When CrN (Fm-3m) is measured, the volume is 8.92 Å³/atom (diffraction). Calculations on CrN [P6<sub>3</sub>/mmc] with rSCAN yield a V/N of 8.0 Å³/atom.
Calculations on GaBPSb [Pmm2] with PBE yield a D(E) averaged from about 0.2 eV below to about 0.2 eV above E<sub>F</sub> of 0.380 states/eV per atom and a Fermi-surface average of v<sub>F</sub> of 7.033 10⁵ m/s.
Calculations on 2H-ScCuO<sub>2</sub> (-1.2% biaxial strain in the (10-10) plane) with rigid-ion Morse (force field) yield a strain energy of 4.805 meV/atom and a mean in-plane stress σ<sub>∥</sub> (positive = tensile) of -5.183 GPa.
With PBEsol, we obtain for TiNb<sub>3</sub>Al<sub>2</sub>C<sub>2</sub> [P3m1] (+1.2% biaxial strain in the (0001) plane) a D(E) averaged from about 0.2 eV below to about 0.2 eV above E<sub>F</sub> of 0.408 states/eV per atom and a mean in-plane stress σ<sub>∥</sub> (positive = tensile) of 3.849 GPa.
Experiment gives GeO2 (P42/mnm) a volume of 9.26 Å³/atom (diffraction). Calculations on GeO<sub>2</sub> [P4<sub>3</sub>2<sub>1</sub>2] with PET-MAD-S 1.6 (machine-learned potential) yield a V/N of 14.7 Å³/atom.
Calculations on CsRbSnF<sub>6</sub> [P-3m1] (P-3m1 order with 100% unlike pairs) with LDA yield an E<sub>f</sub> of -2.90 eV atom⁻¹.
Calculations on Co2Au2In3Al3 [Pm] (+2.4% biaxial strain in the (001) plane, other dimensions held) with LDA yield a strain energy of 16.35 meV/atom and a mean in-plane stress σ<sub>∥</sub> (positive = tensile) of 5.993 GPa.
In the lab, BiOBr (P4/nmm) shows a band gap of 2.8 eV (matlockite (PbFCl type), approximate). With GW (G₀W₀@LDA), we obtain for tetragonal BiOBr [P4/nmm] a calculated E<sub>g</sub> of 3.25 eV.
With PBEsol, we obtain for Sr<sub>2</sub>PbO<sub>4</sub> [Pbam] (remark: without LO-TO splitting) a highest-frequency Γ mode without LO–TO splitting of 513 cm⁻¹.
With LDA, we obtain for Sr2HfNbO6 [P4/mmm] (ε_[110] = +2.25%, uniaxial) a D(E) averaged from about 0.2 eV below to about 0.2 eV above E<sub>F</sub> of 0.245 states/eV per atom, a strain energy of 6.622 meV/atom and a stress along the uniaxial loading direction (positive for tension) of 7.181 GPa.
With AM05, we obtain for scheelite-type KRuO<sub>4</sub> an E<sub>f</sub> of -1.14 eV atom⁻¹.
In the lab, CuGaO2 (R-3m) at ambient pressure shows a volume of 11.32 Å³/atom (diffraction). With LDA, we obtain for CuGaO<sub>2</sub> [Cmc2<sub>1</sub>] (at 10 GPa) a V/N of 10.4 Å³/atom.
With PBE, we obtain for Ta<sub>2</sub>Se<sub>5</sub> [Cmmm] (at 0.5 GPa) a calculated E<sub>g</sub> of 0.00 eV.
Calculations on ordered Mg<sub>0.6</sub>Cd<sub>0.4</sub>O [I4/mmm] with PBE yield an E<sub>f</sub> of -2.00 eV atom⁻¹.
Calculations on Cu<sub>6</sub>ZnGe [P-6m2] (+2% uniaxial strain along [0001], other dimensions held) with PET-OMAD-S (machine-learned potential) yield a strain energy of 3.217 meV/atom and a stress along the uniaxial loading direction (positive for tension) of 4.132 GPa.
Calculations on ScInY<sub>2</sub>O<sub>6</sub> [R3] (-1% biaxial strain in the (10-10) plane) with PET-OMat-S (machine-learned potential) yield a V/N of 13.4 Å³/atom.